First-principles data

According to DFT (PBEsol), orthorhombic CW2 has an E_form of -0.1 eV atom⁻¹. When CW2 (hexagonal) is measured, the formation enthalpy is -26.4 kJ/mol (298 K). According to the study of adsorption in HSE06 (starting from r2SCAN's structures), the (10-12) facet of Mg2O3Zn [P-3m1] has an OH adsorption energy (HSE06) of 2.13 eV. According to r2SCAN meta-GGA, dilute-limit Pb incorporation in CoIr3 [I4/mmm] has a solution enthalpy ΔH_sol of lead of 2.19 eV, a lead solution energy E_sol at saturation of 2.19 eV and a ΔV per Pb atom of 7.8 Å3. According to r2SCAN+rVV10, Ga8Te12S3 [C2/c] has a shear modulus of elasticity of 22 GPa and a Young's modulus E of 54 GPa. According to r2SCAN meta-GGA, CoLa2 [C2/m] has a total magnetic moment per atom of 0.0 Bohr magnetons per atom. According to HSE06 hybrid DFT, Ga2MgN4Sn [I-42m] has an E_form of -0.4 eV atom⁻¹. According to r2SCAN meta-GGA, Mg5Pd [P-62m] has a bulk modulus B0 of 56 GPa. At the r2SCAN+U level, a neutral W vacancy in Li2NiW2O8 [P-1] (W-rich) shows a formation energy E_f of 12.4 eV. According to r2SCAN+D4, SSb2Te2 [R-3m] has a shear modulus of elasticity of 18 GPa and a Young's modulus E of 45 GPa. According to r2SCAN meta-GGA, Ag2KS4Sb [P3221] has a clamped-ion permittivity ε∞ computed with the r2SCAN functional of 5.91. According to r2SCAN+rVV10, Mg2Te3Zn [Cc] has a total magnetic moment per atom of 0.0 Bohr magnetons per atom. At the r2SCAN meta-GGA level, Ca8Zr3OsO16 [C2/m] (remark: the magnetic order is undecided) shows a total magnetic moment per atom of 0.1 Bohr magnetons per atom. According to r2SCAN+rVV10, F10O2Sn3Sr [C2/m] has a volumetric mass density of 4.91 g/cm³ and an atomisation energy per atom of 4.60 eV atom⁻¹. At the r2SCAN+rVV10 level, 1T-ZrSe2 [P-3m1] shows a bulk modulus B0 of 34 GPa. According to band alignment (HSE06, as a correction to r2SCAN+U), the (0001) facet of CaNiO6Te [P312] (against: GaAs) has an E_CBM − E_CBM(GaAs) at the HSE06 level of 1.22 eV, a valence-band discontinuity ΔEv seen by holes from GaAs (HSE06 hybrid functional) of 0.61 eV and a lowest carrier injection barrier from GaAs calculated with the HSE06 hybrid functional of 0.61 eV. According to DFT (PBEsol), Cu2LaNi3 [P6/mmm] has an atomic volume of 14 Å³ per atom. At the r2SCAN meta-GGA level, neutral V(S) in MgS5Zn4 [P3m1] (S-rich) shows a formation energy E_f of 4.0 eV. At the G0W0 with spin-orbit coupling level, Nb2O4Sr [Pbcm] shows a calculated bandgap of 1.9 eV. According to r2SCAN meta-GGA, BaIn5Rh2 [Immm] has an atomic volume of 24 Å³ per atom. According to r2SCAN meta-GGA, the (0001) facet of AlFe3Y2 [R-3m] has a work function φ of 3.0 eV. According to r2SCAN meta-GGA, FeMn3 [P4/mmm] has a total magnetic moment per atom of 1.2 Bohr magnetons per atom. According to r2SCAN meta-GGA, O16P3VZn6 [P1] has a bulk modulus B0 of 35 GPa. At the a hydrogen-like model (on r2SCAN's band mass) level, Ti(Al) in AlNO2Zn2 [Cmc21] (remark: a hydrogen-like estimate) shows a donor energy level below the bottom of the conduction band of 0.05 eV and a deepest defect transition level, from the nearer of the VBM and CBM of 0.05 eV. At the r2SCAN meta-GGA level, NbO5V [P4/nmm] shows a volumetric mass density of 3.96 g/cm³, an E_hull (compound itself excluded from the hull) of 8 meV atom⁻¹ and an atomisation energy per atom of 6.33 eV atom⁻¹. At the the study of a defect (r2SCAN, against HSE06's band edges) level, Co(i) in bixbyite In2O3 [Ia-3] shows an energy of formation of the defect with the Fermi energy at the gap centre, in the growth limit that favours it of 0.30 eV and an interstitial E_f at EF = Eg/2 (elemental chemical potential) of 0.30 eV. At the r2SCAN meta-GGA level, Al4FeRh3 [P4/mmm] (remark: the magnetic order is undecided) shows a total magnetic moment per atom of 0.1 Bohr magnetons per atom. At the r2SCAN+rVV10 level, Sc6ReSb2 [P-62m] shows an E_form of -0.7 eV atom⁻¹. At the r2SCAN meta-GGA level, N4SiTa3 [Pm-3m] shows a volumetric mass density of 12.29 g/cm³, an E_hull (compound itself excluded from the hull) of 782 meV atom⁻¹, an atomisation energy per atom of 6.49 eV atom⁻¹ and a DOS(EF) of 0.37 per eV per atom. At the HSE06 hybrid DFT level, Sc23Al40PO96 [C222] shows a calculated bandgap of 4.6 eV. At the r2SCAN meta-GGA level, CuSb3Zr2 [P-4m2] shows an atomic volume of 22 Å³ per atom. In experiments on it, the volume is 22.51 Å³/atom (diffraction). At the G₀W₀@r2SCAN (with r2SCAN's spin-orbit coupling added) level, ClF3KSb [Pbca] shows a calculated spin-orbit-corrected G0W0 minimum direct gap of 7.42 eV and a calculated offset of the smallest direct gap above the band gap in G0W0 with SOC of 0.03 eV. According to HSE06 hybrid DFT, PtSSn [P213] has a calculated smallest direct gap of 1.48 eV, a volumetric mass density of 9.97 g/cm³ and an E_hull (compound itself excluded from the hull) of -83 meV atom⁻¹. As measured, PtSSn (orthorhombic) has a density of 10.06 g/cm³ (X-ray density).